Al_Hg in cubic HgAg₃ (Pm3̄m) (site fraction 1/8) was studied in DFT (PBEsol), where its electronic density of states near the Fermi level (within about 0.4 eV) equals 0.268 states/eV per atom. Within optB88-vdW, tetragonal RhRu₄Ti₅ (110) (P4/mmm) (8.6 Å thin film) is found to have a work function φ of 4.7 eV. Within DFT (r2SCAN), orthorhombic Sn₂ZnBa (Cmcm) is found to have an electronic density of states near the Fermi level (within about 0.2 eV) of 0.273 states/eV per atom. Neutral V_Sb (10-fold site) in triclinic In₆Ag₂Au₅Sb₂ (P1) (supercell size: 30 atoms) was studied in DFT (PBEsol), where its average outward displacement of the defect's nearest neighbors equals -0.057 Å and its maximum change in position of a host atom equals 0.377 Å. Within hybrid DFT (HSE06), Na_Al in cubic AlPt₃ (Pm3̄m) (site fraction 1/8) is found to have an electronic density of states near the Fermi level (within about 0.4 eV) of 0.519 states/eV per atom. rhombohedral V₃PO₇ (112̄0) (R3m) (12.0 Å thin film) was studied in DFT (PBEsol), where its highest spin magnetic moment among all atomic sites equals 1.727 μ_B. monoclinic Mo₄V (001) (C2/m) (10.7 Å thin film) was studied in rMGGAC, where its work function φ equals 3.8 eV. Within OFR2, Te_Ti in orthorhombic Ti₂CaO₄ (Cmcm) (site fraction 1/12) is found to have an electronic density of states near the Fermi level (within about 0.4 eV) of 0.370 states/eV per atom. Within DFT (PBEsol), monoclinic SnNb₂O₆ (C2/m) is found to have an atomic volume of 14 Å3/atom. Experimentally, SnNb2O6 (C2/c) has a volume of 12.87 Å³/atom (diffraction). Vanadium on the nickel site in rhombohedral NiLaO₃ (R3̄c) (doped with 12.5% vanadium) was studied in DFT (PBEsol), where its electron spin polarization in an energy window around EF equals -8.01 %, its net spin magnetization integrated over the cell equals 3.349 μ_B and its highest spin magnetic moment among all atomic sites equals 0.774 μ_B. Within r2SCAN+D3(BJ)-ATM, Ti_Al (next to 1 Cl) in monoclinic Al₂Te₂ClI (Cm) (site fraction 1/12) is found to have a net spin magnetization integrated over the cell of 1 μ_B and a highest spin magnetic moment among all atomic sites of 0.837 μ_B. Within rVV10, neutral V_S (site 3 of 10) in monoclinic W₄NbS₁₀ (Cm) (vs. pure elements, 30 atoms/cell) is found to have a defect formation enthalpy ΔHf of 3.2 eV. Neutral V_In in orthorhombic InRh₃Mg₂ (Cmmm) (vs. pure elements, 54 atoms/cell) was studied in DFT (PBEsol), where its defect formation enthalpy ΔHf equals 4.1 eV. tetragonal RuTa₅ (P4/mmm) was studied in DFT (r2SCAN), where its electronic density of states near the Fermi level (within about 0.2 eV) equals 0.693 states/eV per atom. Ti_Cr in tetragonal Cr₂B (I4/mcm) (site fraction 1/16) was studied in MS-B86bl, where its electronic density of states near the Fermi level (within about 0.4 eV) equals 0.742 states/eV per atom. Fe_In (site 2 of 3) in tetragonal In₃P₂As (P4̄m2) (site fraction 1/24) was studied in DFT (r2SCAN), where its calculated widest band gap in the vicinity of the Fermi level equals 0.433 eV and its calculated electronic gap between occupied and empty levels equals 0.433 eV.